formula	symmetry	case	theory	remark	result	observed
Ta5C2Ge2Sn	R3m, #160	-	PET-MAD-S 1.6 (machine-learned potential)	-	enthalpy of formation 0.22 eV/atom	-
SrCu2GeP	I4mm	-	MACE-MPA-0 (machine-learned potential)	-	lowest optical-branch frequency at the BZ center (negative for an imaginary mode) 20.28 1/cm	-
In2AlGaP3As	Cm, #8	-1% equibiaxial strain in (010)	GFN1-xTB (tight binding)	-	E(ε) − E(0) 1.709 meV/atom; direction-averaged in-plane stress σip (positive for tension) -1.174 GPa	-
Pt7Pd	Fm-3m	-	TM	-	atomic volume 15.0 A^3/atom	-
ordered Sn0.1Si0.3Ge0.6	Cm, #8	under an applied pressure of 4 GPa	DD-PBE0	-	calculated smallest direct gap 0.877 eV	-
NaKTa2S4	P-3m1, #164	-	r²SCAN	-	mass density 6.110 g cm⁻³; mean nearest-neighbour distance 2.612 Å; lattice constant a 3.414 Å; c lattice constant 14.87 Å; average distance from the K site to its 6 nearest neighbors 3.078 Å	-
CoPd5	P-62m, #189	-	LDA (VWN)	-	magnetization M 0.64 μB/atom	-
rock-salt zirconium monocarbide	Fm-3m, #225	+3% equibiaxial strain in (110)	LDA+SOC	-	electronic density of states near the Fermi level (within about 0.2 eV) 0.157 states/eV per atom; average vF 5.344 10⁵ m/s	-
scandium mononitride (ScN)	P-6m2, #187	-	PET-OMat-S (machine-learned potential)	without LO-TO splitting	top zone-centre optical mode 295 1/cm	ScN (Fm-3m): highest zone-centre phonon 340.7 cm⁻¹ (film, spectroscopic ellipsometry)
NiAs-type magnesium telluride	-	-	TPSSh	-	calculated band gap 1.58 eV	MgTe (phase not stated): band gap 3.49 eV
Re9CN2	P-62m, #189	-	r²SCAN	-	enthalpy of formation -0.10 eV/atom	-
RaCd2As2	P-3m1, #164	-	PBEsol	-	atomic volume 27.8 A^3/atom	-
Cr7Ge	Pm-3, #200	-	PBEsol	-	electronic density of states near the Fermi level (within about 0.2 eV) 0.906 states/eV per atom; polycrystalline shear modulus in the Voigt-Reuss-Hill approximation 117.3 GPa; VRH-averaged elastic modulus E 306.0 GPa; elastic stiffness c11 486.1 GPa; elastic stiffness c12 148.4 GPa; elastic stiffness c44 91.53 GPa	-
Rb4CdP2	R-3m, #166	-	optB88-vdW	-	harmonic mean of the directional hole effective masses 1.860 m_0	-
A15 Mo3Sn	Pm-3n, #223	-	r²SCAN	-	mass density 10.18 g cm⁻³; mean nearest-neighbour distance 2.625 Å; lattice constant a 5.100 Å; avg. distance from Sn to its 12 NNs 2.851 Å	a = 5.094 Å
Cd3SnS3Se	R3m, #160	-	PET-OMAD-S (machine-learned potential)	-	lowest optical-branch frequency at the BZ center (negative for an imaginary mode) 49.20 1/cm	-